DFT results

crystal & symmetry & case & theory & remark & result & experimental value \\
\hline
NiAs-type niobium monosulfide & - & (10$\bar{1}$0) biaxial strain, ε = -1.5% & DFT-r2SCAN & - & density of states within about 0.2 eV of the Fermi energy 0.615 states/eV per atom; average Fermi velocity 5.539 10⁵ m/s; strain energy E$_s$ 6.332 meV/atom; average in-plane normal stress (+ tensile, − compressive) -4.795 GPa & - \\
MoRu & Pm$\bar{3}$m, no. 221 & with the lattice vectors of VRu & DFT-r2SCAN & - & density of states within about 0.2 eV of the Fermi energy 1.772 states/eV per atom; average Fermi velocity 3.936 10⁵ m/s & - \\
TiNb$_2$ & Cmmm, no. 65 & - & r2SCAN+SOC & - & density of states within about 0.2 eV of the Fermi energy 1.505 states/eV per atom & - \\
YNiRh & P$\bar{6}$m2, no. 187 & - & DFT-r2SCAN & doubtful: the average over energy may be far from the value at the Fermi level itself, and can even change the other way & density of states within about 0.2 eV of the Fermi energy 0.669 states/eV per atom & - \\
TiTaCu & P4/nmm, no. 129 & - & DFT-r2SCAN & - & density of states within about 0.2 eV of the Fermi energy 0.910 states/eV per atom; intraband plasma frequency ω$_p$ (isotropic average) 5.219 eV; intraband plasma frequency ω$_p$ (E ∥ ab) 5.934 eV; ħω_p,c 3.359 eV; ⟨ρλ⟩ (orientational average) 7.939 10⁻¹⁶ Ω m²; ρλ figure of merit for basal-plane transport 6.132 10⁻¹⁶ Ω m² & - \\
Au$_3$Cu & I4/mmm, no. 139 & - & vdW-DF3-opt2 & - & density of states within about 0.2 eV of the Fermi energy 0.282 states/eV per atom; average Fermi velocity 11.31 10⁵ m/s & - \\
NiPd2Zn & Fm-3m & on the lattice of NiAu2Zn & HISS & - & density of states within about 0.2 eV of the Fermi energy 0.612 states/eV per atom; spin polarization near E$_F$ -81.21 %; max. atomic spin moment m$_s$ 1.121 μB & - \\
LaTaGe & P4/nmm & on the lattice of LaZrGe & r2SCAN+SOC & - & density of states within about 0.2 eV of the Fermi energy 0.834 states/eV per atom & - \\
RbFeSe$_2$ & I$\bar{4}$m2, no. 119 & - & DFT (LDA) & not the ground state & density of states within about 0.2 eV of the Fermi energy 0.874 states/eV per atom; average Fermi velocity 2.603 10⁵ m/s; max. atomic spin moment m$_s$ 0.000 μB & RbFeSe2 (C2/c): ordered moment = 2.66 μB (powder, for Fe, neutron diffraction) \\
Ta$_4$NbW$_5$ & P4/mmm, no. 123 & - & HISS+SOC & - & density of states within about 0.2 eV of the Fermi energy 0.671 states/eV per atom & - \\
Pd$_5$GeSi$_4$ & P4/mmm, no. 123 & - & DFT-PBEsol & doubtful & density of states within about 0.2 eV of the Fermi energy 0.351 states/eV per atom & - \\
Nb3TiCN3 & P4mm & - & DFT-HSE06 & - & density of states within about 0.2 eV of the Fermi energy 0.353 states/eV per atom & - \\
MgPt6Pd & Fm-3m & - & DFT-PBEsol & doubtful & density of states within about 0.2 eV of the Fermi energy 1.000 states/eV per atom & - \\
HfCoNiSi$_3$ & R3m, no. 160 & at p = 8 GPa & DFT (LDA) & - & density of states within about 0.2 eV of the Fermi energy 0.348 states/eV per atom & - \\
WIr$_4$Al$_3$ & P4/mmm, no. 123 & - & DFT-HSE06 & - & density of states within about 0.2 eV of the Fermi energy 0.127 states/eV per atom & - \\
SrRuRhSi2 & I-4m2 & - & DFT-HSE06 & - & density of states within about 0.2 eV of the Fermi energy 0.345 states/eV per atom & - \\
CaAuGaAl$_2$ & I4mm, no. 107 & - & vdW-DF & - & density of states within about 0.2 eV of the Fermi energy 0.343 states/eV per atom & - \\
VSn & P2$_1$3, no. 198 & - & DFT-HSE06 & - & density of states within about 0.2 eV of the Fermi energy 0.432 states/eV per atom & - \\
hR24-tungsten triboride & R$\bar{3}$m, no. 166 & - & LAK & - & density of states within about 0.2 eV of the Fermi energy 0.091 states/eV per atom & - \\
ZrTaAl & Imma, no. 74 & - & WC & - & density of states within about 0.2 eV of the Fermi energy 0.898 states/eV per atom & - \\
CoPtSe$_4$ & P2/m, no. 10 & - & SG4 & - & density of states within about 0.2 eV of the Fermi energy 0.348 states/eV per atom & - \\
TiHfCu$_2$Ge$_4$ & P4mm, no. 99 & - & DFT-r2SCAN & - & density of states within about 0.2 eV of the Fermi energy 0.431 states/eV per atom & - \\
Hf2Ge & I4/mcm & +4.5% uniaxial strain along [100] & optB88-vdW & doubtful & density of states within about 0.2 eV of the Fermi energy 0.372 states/eV per atom & - \\
211 MAX phase Ta$_2$AlC & - & (10$\bar{1}$0) biaxial strain, ε = -1.2% & SCAN+rVV10 & - & density of states within about 0.2 eV of the Fermi energy 0.311 states/eV per atom; strain energy E$_s$ 5.216 meV/atom; average in-plane normal stress (+ tensile, − compressive) -4.881 GPa & - \\